{"compound": "trigonal Ti16B", "space_group": "No. 164", "system": "non-spin-polarized", "method": "r2SCAN", "volume per atom [A^3/atom]": 16.9}
{"compound": "triclinic La17FeSn6O36", "space_group": "No. 1", "method": "r2SCAN", "remark": "the magnetic order is undecided", "maximum local moment m_max [Bohr magnetons]": 3.64, "magnetic polarization J [T]": 0.06, "E(lowest non-FM order) − E(FM) [meV per magnetic atom]": 0.0}
{"compound": "alpha-GeSe", "space_group": "Pnma", "method": "HSE06", "calculated E_gap [eV]": 1.14, "experimental value": "band gap 1.0 eV (single crystal, optical absorption)"}
{"compound": "orthorhombic ZrIrZn", "space_group": "No. 63", "method": "PBEsol", "density ρ [g/cc]": 11.58, "energy relative to competing phases [meV per atom]": -107, "DOS at the Fermi level [per eV per atom]": 0.41}
{"compound": "cubic BaNbO3", "system": "(100) surface plane", "method": "r2SCAN", "remark": "on the BaO side of (100), next to Ba and O", "r2SCAN transition-state energy for H2 dissociation [eV]": 0.23, "r2SCAN energy of H2 fragments coadsorbed on neighboring sites [eV]": 0.22}
{"compound": "orthorhombic TiMnSi2", "space_group": "No. 55", "system": "(210) surface plane", "method": "r2SCAN", "surface energy σ [J/m²]": 2.04}
{"compound": "orthorhombic La5Te3", "space_group": "No. 62", "system": "(111) surface plane", "method": "r2SCAN", "E_vac − E_F [eV]": 2.88}
{"compound": "cubic Ca6HfO8", "space_group": "No. 225", "method": "HSE06", "calculated E_gap [eV]": 5.85}